{"compound": "ZrCs2F6", "space_group": "P-3m1", "method": "DFT (r2SCAN)", "mass density [g/cm³]": 4.43, "E_compound − E_competing phases [meV per atom]": -52, "cohesive energy per atom [eV/atom]": 5.06}
{"compound": "LiHg4Po5", "space_group": "I-4", "system": "(110) surface", "method": "r2SCAN+rVV10", "surface energy σ [J m-2]": 0.2}
{"compound": "CoSrN", "space_group": "Cmcm", "method": "r2SCAN+rVV10", "largest atom-resolved magnetic moment [Bohr magnetons]": 1.41, "magnetization [T]": 0.00}
{"compound": "quartz (SiO2)", "space_group": "P3_121", "method": "DFT (r2SCAN)", "V/N [Å^3/atom]": 13, "measured": "volume = 12.55 Å³/atom (diffraction)"}
{"compound": "Ga-doped Si (10^17.3 cm⁻³) grown at 800 °C", "method": "HSE (25% exact exchange in Si, 33% in Ge) defect energies with mass action", "remark": "an upper limit", "log₁₀(compensating charge density/cm⁻³)": 12}
{"compound": "Ni7Ga8", "space_group": "Pm-3m", "method": "DFT (r2SCAN)", "V/N [Å^3/atom]": 12}
{"compound": "Ga5Co2Pr", "space_group": "Immm", "method": "DFT (r2SCAN)", "remark": "4f moments left out", "net magnetization [Bohr magnetons per atom]": 0.0}
{"compound": "AlSc3O6", "space_group": "R-3", "method": "DFT (r2SCAN)", "E_f [eV/atom]": -3.7}
{"compound": "SrRb2Cl4", "space_group": "C2", "method": "hybrid DFT (HSE06)", "calculated E_g [eV]": 6.2}
{"compound": "ZnO doped to 10^18.1 cm⁻³ with lithium, grown at 1150 °C in 10^0 bar of hydrogen with the anion chemical potential a fraction 0.95 of the way from the anion-poor to the anion-rich limit, and subsequently annealed at 900 °C", "method": "r2SCAN", "remark": "hydrogen from H2 or its compound with the anion, whichever gives it the lower chemical potential", "E_F (T = 300 K) [eV]": 0.172, "acceptor energy level [eV]": 0.234, "log10 dopant solubility [cm^-3]": 21.07, "chemical-potential supersaturation [eV]": -1.41}
{"compound": "TaZnF7", "space_group": "Imma", "method": "DFT (r2SCAN)", "net magnetization [Bohr magnetons per atom]": 0.0}
{"compound": "RhBa", "space_group": "P6_3/mmc", "method": "DFT (r2SCAN)", "calculated E_g [eV]": 0.0}